DFT-PBEsol run on alpha-Cr₂Ti finished: V/N = 13 A^3/atom [experimental value: Cr2Ti (P63/mmc): volume 14.05 Å³/atom (diffraction)]
DFT-r2SCAN run on Hf₄RhZn (P4/mmm) finished: V/N = 19 A^3/atom
DFT-r2SCAN run on Li2LaO6I (R-3), at 8 GPa finished: V/N = 12 A^3/atom
DFT (LDA) run on C₂SbSiTi₄ (P-6m2) finished: V/N = 13 A^3/atom